Calculated properties

FeB-type LaSi / PET-OMat-S (machine-learned potential) / volume: 26 Å³/atom [measured: volume = 25.16 Å³/atom (diffraction)]